| Compound | Space group | System | Method | Remark | Result | measured |
|---|---|---|---|---|---|---|
| intermetallic La2PdCu | Amm2 | - | GGA-PBEsol | - | frequency of the lowest Γ-point optical mode (negative values denote imaginary frequencies) 71.57 cm⁻¹ | - |
| Mg4Ga2AsPN8 | Pm | - | PET-MAD-S 1.6 (machine-learned potential) | - | VRH shear modulus G 87.15 GPa; VRH Young's modulus 220.4 GPa; ω_max(Γ) of the simulation cell 900.6 cm⁻¹; Mg2GaPN4–Mg2GaAsN4 mixing energy (Pmn21 endmembers as reference) 4.215 meV per atom; ν (Hill average) 0.265; isotropic aggregate VP 8.106 km s⁻¹ | - |
| scheelite-type WSrO4 | - | +1.5% uniaxial strain along [110], other dimensions held | r2SCAN meta-GGA | - | ⟨dNN⟩ 1.919 Å; min. W–1NN distance 1.786 Å; maximum distance from W to its first-shell neighbors 1.788 Å | - |
| Mg2Zn2S3Se | P3m1 | - | PET-OMat-S (machine-learned potential) | - | frequency of the lowest Γ-point optical mode (negative values denote imaginary frequencies) 41.04 cm⁻¹ | - |
| SiTe2 | Ibam | - | DD-PBE0 | - | calculated band-gap energy 1.25 eV | - |
| intermetallic AgLa2 | P4/mmm | - | GGA-PBEsol | - | near-Fermi-level density of states (DOS, window half-width ≈ 0.2 eV) 1.389 states/eV per atom; VRH shear modulus G 14.91 GPa; VRH Young's modulus 39.51 GPa; elastic stiffness coefficient c11 49.10 GPa; elastic stiffness coefficient c12 32.06 GPa; elastic stiffness coefficient c13 33.26 GPa | - |
| intermetallic FeCo2Mg4 | I4/mmm | on the lattice of FeCo2Al4 | BEEF-vdW | - | magnetization M 0.35 μB per atom | - |
| MgS | F-43m | - | r2SCAN meta-GGA | - | density ρ 2.072 g/cc; ⟨dNN⟩ 2.448 Å; unit-cell parameter a 5.653 Å; average bond length from S to its 4 closest atoms 2.448 Å | a = 5.62 Å (zincblende); MgS (cubic, Fm-3m): density = 2.68 g/cm³ (theoretical density) |
| MgGeN2 | R-3m | -3% biaxial strain in the (10-10) plane | PET-OMat-S+D3(BJ) (machine-learned potential) | - | strain energy Es 25.27 meV per atom; average in-plane stress (σxx + σyy)/2 (tensile > 0) -15.45 GPa | - |
| NbNi2Si2 (niobium nickel silicide) | P4/mbm | - | PET-OMat-S (machine-learned potential) | - | formation energy from the elements -0.47 eV atom⁻¹ | - |
| ordered Ga0.5Al0.5P | R3m | - | GFN1-xTB (tight binding) | - | atomic volume 21.9 Å³ per atom | - |
| BaMgO2 (barium magnesium oxide) | P4/nmm | at 8 GPa | DFT-LDA | - | calculated minimum vertical band gap 2.838 eV | - |
| CuSnF6 (copper tin fluoride) | P-1 | -3% uniaxial strain along [010] | HSE06 hybrid DFT | - | atomic volume 14.0 Å³ per atom | unstrained CuSnF6 (P-1): volume = 13.44 Å³/atom (diffraction) |
| SnGeSeTe | R3m | - | GGA-PBEsol | - | VRH shear modulus G 29.40 GPa; VRH Young's modulus 72.16 GPa; elastic stiffness coefficient c11 95.49 GPa; elastic stiffness coefficient c12 22.27 GPa; elastic stiffness coefficient c13 29.21 GPa | - |
| BiMnSbO6 | P312 | - | DFT-LDA | doubtful | formation energy from the elements -1.48 eV atom⁻¹ | - |
| Ca2SnGeCl8 | P-1 | - | rVV10 | - | formation energy from the elements -1.86 eV atom⁻¹ | - |